Simulation summary

| Formula | Space group | Case | Functional | Calculated direct gap Eg,dir [eV] | experimental value |
|---|---|---|---|---|---|
| rhombohedral GaInN₂ | R3m, No. 160 | P = 1 GPa | HSE06@PBE | 1.203 | In0.5Ga0.5N (alloy, wurtzite, P63mc): band gap 1.75 eV (film, 295 K, optical absorption) |